Computed values

[LAK] trigonal In6PAs4Sb in P3m1, #156: volume per atom = 30.7 Å³/atom
[DFT (PBEsol)] monoclinic BaSr2CaSe3S in Pm, #6: directionally averaged hole effective mass (harmonic mean) = 0.428 m0, VRH shear modulus G = 28.76 GPa, Young's modulus E in the Hill approximation = 71.61 GPa, highest Γ-point phonon frequency of the simulation cell = 220.5 cm⁻¹, alloy formation enthalpy from the P2/m parent compounds BaSr2CaSe4 and BaSr2CaS4 = 10.64 meV atom⁻¹, Voigt-Reuss-Hill Poisson ratio ν_VRH = 0.245
[DFT (LDA)] hexagonal Zr2Te in P63/mmc, #194, at the lattice parameters of Zr2Se: lowest zone-center optical phonon frequency (negative if imaginary) = 74.52 cm⁻¹
[hybrid DFT (HSE06)] rhombohedral Al4BP5 in R3m, #160 (remark: doubtful): average electron effective mass = 0.23 m0
[Stillinger-Weber (force field)] Cd2HgZnSe4 in Cm, +1.6% biaxial strain in the (001) plane: volume per atom = 27.0 Å³/atom
[DFT (r2SCAN)] AgAl in P4/nmm: volume per atom = 16.5 Å³/atom [experimental value: AgAl (R-3m): volume 17.18 Å³/atom (diffraction)]
[DFT (LDA)] orthorhombic Ga2NSb in Pmc21, #26, P = 4 GPa: volume per atom = 17.6 Å³/atom
[DFT (r2SCAN)] rhombohedral SnGe in R-3m, #166: calculated energy gap = 0.00 eV
[PET-OMat-S (machine-learned potential)] hexagonal Zn3Mg in P63/mmc, #194: ΔE_f = -0.07 eV atom⁻¹
[LAK] Ta2Nb3V in R-3m: DOS near E_F (about ±0.2 eV) = 0.863 states/eV per atom
[r2SCAN+SOC] rhombohedral Al4P3Bi in R3m, #160: ΔE_f = -0.45 eV atom⁻¹
[optB86b-vdW] orthorhombic AlBNP in Pmm2, #25, [001] axis strained uniaxially by +1.2%: DOS near E_F (about ±0.2 eV) = 0.173 states/eV per atom, average v_F = 8.086 10⁵ m/s
[PET-OMat-S (machine-learned potential)] trigonal Li3LaBi2 in P-3m1, #164: lowest zone-center optical phonon frequency (negative if imaginary) = 60.64 cm⁻¹
[DFT (r2SCAN)] ZnWN2 in P63/mmc, -0.75% biaxial strain in the (10-10) plane: energy relative to the unstrained structure = 2.086 meV atom⁻¹, average in-plane stress (σ_xx + σ_yy)/2 (tensile > 0) = -4.532 GPa
[DFT (r2SCAN)] monoclinic K3Lu3Se4S2 in C2/m, #12: ΔE_f = -2.01 eV atom⁻¹
[SevenNet-l3i5 (machine-learned potential)] orthorhombic Rb2P2SO5 in Imm2, #44: volume per atom = 22.3 Å³/atom
[DFT (PBEsol)] tetragonal In5PSb4 in I-4, #82: elastic constant C44 = 29.26 GPa, Voigt-Reuss-Hill Poisson ratio ν_VRH = 0.293, empirical-model Hv = 3.363 GPa, isotropic aggregate V_P = 3.697 km s⁻¹, speed of sound (shear waves, polycrystal) = 1.999 km s⁻¹, Θ_D (elastic) = 208.1 K
[DFT (LDA)] rhombohedral KNa4F5 in R-3m, #166: ΔE_f = -2.89 eV atom⁻¹
[r2SCAN+D3(BJ)] tetragonal ThNBr in P4/nmm, #129, (001) in-plane biaxial strain of -0.5%: energy relative to the unstrained structure = 0.460 meV atom⁻¹, average in-plane stress (σ_xx + σ_yy)/2 (tensile > 0) = -0.684 GPa
[DFT (LDA)] Pd2AgAu in P2/m: lowest zone-center optical phonon frequency (negative if imaginary) = 82.26 cm⁻¹
[DFT (PBEsol)] Co2NiSi3P6 in C2, at 4 GPa: DOS near E_F (about ±0.4 eV) = 0.457 states/eV per atom
[DFT (r2SCAN)] monoclinic TaW2ReP4 in C2, #5: ΔE_f = -0.51 eV atom⁻¹
[DFT (r2SCAN)] monoclinic Sb2S5 in C2/c, #15: lowest zone-center optical phonon frequency (negative if imaginary) = 48.50 cm⁻¹
[DFT (r2SCAN)] cubic HfIrSb in F-43m, #216, at the lattice parameters of TiIrSb: mean NN distance = 2.659 Å, average distance from the Hf site to its 4 nearest neighbors = 2.659 Å